Calculated properties

## HfTiGe2 in P21/m, (010) surface, 11.4 Å film
PET-OMAD-S (machine-learned potential) results
γ_surf: 1.65 J/m2

## LiSrN in P42/mmc
GGA-PBE results
a: 3.925 Å
lattice constant c: 7.094 Å
crystallographic density Dx: 3.299 g cm⁻³
average nearest-neighbor distance ⟨dNN⟩: 2.190 Å
mean Sr–neighbor distance (4 nearest neighbors): 2.645 Å
expt.: a = 3.924, c = 7.085 Å

## ordered Sn₀.₅Si₀.₂₅Ge₀.₂₅O₂ in #1
MACE-MPA-0+D3(BJ) (machine-learned potential) results
remark: doubtful: the cell and its end members may not have kept one structure
ΔE_mix vs. P21 SnSiO₄ and P21 SnGeO₄: 47.43 meV per atom

## cobalt monotelluride (CoTe) in #194, Fe-on-Co substitution, 25% Fe substitution
AM05 results
remark: doubtful: the average over energy may be far from the value at the Fermi level itself, and can even change the other way
density of electronic states g(E) within roughly 0.4 eV on either side of the Fermi level: 0.909 states/eV per atom

## fluorite-type barium dichloride, neutral native Cl interstitial, supercell of 24 atoms
GGA-PBE results
largest displacement of a host atom: 0.093 Å

## rhombohedral LaAlO3 in R-3c
LDA results
theoretical band gap Eg: 3.95 eV
expt.: band gap 5.6 eV (perovskite)

## PbSbO₂Br in #107
GGA-PBE results
theoretical widest band gap in the vicinity of the Fermi level: 1.469 eV
theoretical HOMO-LUMO gap: 1.469 eV
expt.: PbSbO2Br (alloy, I4/mmm): band gap 2.67 eV (UV/Vis diffuse reflectance)

## ZrTi₂CN₂(110) surface in #107, film thickness 8.7 Å
GGA-PBEsol results
density of electronic states g(E) within roughly 0.2 eV on either side of the Fermi level: 0.267 states/eV per atom

## TaSn2S6 in P-3m1
PBE+D3(BJ) results
a: 3.557 Å
lattice constant c: 17.40 Å

## FeB-type titanium monosilicide(010) surface in #62, film thickness 11.0 Å
GGA-PBE results
average nearest-neighbor distance ⟨dNN⟩: 2.462 Å
vertical distance between the film's topmost and bottommost nuclei: 9.318 Å
shortest nearest-neighbor distance: 2.375 Å

## InN in F-43m
PET-OMat-S (machine-learned potential) results
Hill shear modulus: 55.38 GPa
Young's modulus (Voigt–Reuss–Hill average): 144.0 GPa
stiffness matrix element C11: 162.9 GPa
stiffness matrix element C12: 98.35 GPa
stiffness matrix element C44: 79.49 GPa
Poisson's ratio (Hill): 0.300

## WGe2 in I4/mmm, (100) surface, 5.0 Å film
r²SCAN results
average nearest-neighbor distance ⟨dNN⟩: 2.542 Å
vertical distance between the film's topmost and bottommost nuclei: 3.539 Å
shortest nearest-neighbor distance: 2.380 Å

## 15R-zinc monosulfide(112̄0) surface, film thickness 7.6 Å
PBEsol+D3(BJ) results
electron affinity (EA): 3.52 eV
expt.: ZnS (cubic, F-43m): electron affinity 3.9 eV (298 K)

## AuPd, (112̄0)-oriented film, ~7 Å thick ({110} of the parent cubic lattice), outermost Pd replaced by Ni
GGA-PBEsol results
remark: doubtful
density of electronic states g(E) within roughly 0.2 eV on either side of the Fermi level: 0.909 states/eV per atom

## ordered Hf₀.₂₅Ti₀.₇₅Si in #47
LDA results
density of electronic states g(E) within roughly 0.4 eV on either side of the Fermi level: 0.562 states/eV per atom

## In4Te3S, sheet
HSE06@PBE results
theoretical band gap Eg: 2.08 eV